PBE predicts that α-trimagnesium dibismuthide has a cell volume per atom of 28.6 A^3/atom.

Stillinger-Weber (force field) predicts that ordered Cd0.25Zn0.75Se (Pmm2) (+2.4% (100) biaxial strain) has a cell volume per atom of 24.6 A^3/atom.

PBE gives CoTiNi2Ge4 (Pm) a cell volume per atom of 14.8 A^3/atom.

SevenNet-l3i5 (machine-learned potential) gives TiMoCSn (Pmm2) (at 6 GPa) a cell volume per atom of 16.9 A^3/atom.

PBE predicts that Sn2GePb5 (Pmm2) has a cell volume per atom of 38.8 A^3/atom.

PBE+rVV10L predicts that TaCu (P4/mmm) has a cell volume per atom of 15.0 A^3/atom.

MACE-MPA-0 (machine-learned potential) predicts that Nb3ZrO8 (I-42m) (+1.5% biaxial strain in the (110) plane) (remark: doubtful: the cells may differ in a second way, such as a distortion that only some of them made, so their differences needn't come from the stated change) has a cell volume per atom of 11.4 A^3/atom.

PBE gives La2GeSiO7 (Cm) a cell volume per atom of 15.6 A^3/atom.

PBEsol gives MgCrPBr (Pmm2) a cell volume per atom of 24.3 A^3/atom.

PBE predicts that PbCdTe2 (P3m1) (at 2 GPa) has a cell volume per atom of 39.2 A^3/atom.

In experiments on unstrained SrTiO3 (Pm-3m), the volume is 11.85 Å³/atom (diffraction). PBEsol predicts that cubic strontium titanium oxide (Pm-3m) (+0.75% (111) biaxial strain) has a cell volume per atom of 11.9 A^3/atom.

SevenNet-0 (machine-learned potential) predicts that Ag2Li2OI2 (I4/mmm) has a cell volume per atom of 22.4 A^3/atom.

MACE-MPA-0 (machine-learned potential) predicts that FePd3B4 (Cm) has a cell volume per atom of 10.2 A^3/atom.

PBEsol gives BaPd2PAs (P4/mmm) (+1% biaxial strain in the (001) plane) a cell volume per atom of 21.0 A^3/atom.

PET-OMAD-S (machine-learned potential) predicts that TiGe3O8 (Immm) has a cell volume per atom of 9.7 A^3/atom.

GFN1-xTB (tight binding) gives ordered Sn0.5Ge0.5 (C2/m) (+3% (010) biaxial strain) (remark: doubtful: it relaxed to a cell whose proportions differ from the given one's by over 8%) a cell volume per atom of 20.9 A^3/atom.

r2SCAN gives IrWO5 (Amm2) a cell volume per atom of 13.2 A^3/atom.

PET-OMAD-S (machine-learned potential) gives TiSi3O8 (C2/m) a cell volume per atom of 8.5 A^3/atom.

optB88-vdW gives TiNbN2 (P-6m2) a cell volume per atom of 10.2 A^3/atom.

PET-OMat-S (machine-learned potential) gives ZrTi2PtSi4 (Pm) (uniaxial strain ∥ [010]: -1.5%) a cell volume per atom of 15.6 A^3/atom.

Experiment gives unstrained Nb3Au (Pm-3n) a volume of 17.56 Å³/atom (diffraction). PBEsol gives A15 Nb3Au (uniaxial strain ∥ [111]: -2%) a cell volume per atom of 17.2 A^3/atom.

PBEsol gives ordered W0.5Mo0.5O3 (I4/mmm) (at 2.5 GPa) a cell volume per atom of 13.6 A^3/atom.

SevenNet-0 (machine-learned potential) predicts that Mg2Ge2N3Cl3 (R3) has a cell volume per atom of 15.5 A^3/atom.

PET-OMAD-S (machine-learned potential) gives ordered Si0.125Ge0.875 (P-43m) (+1.6% (111) biaxial strain) a cell volume per atom of 22.9 A^3/atom.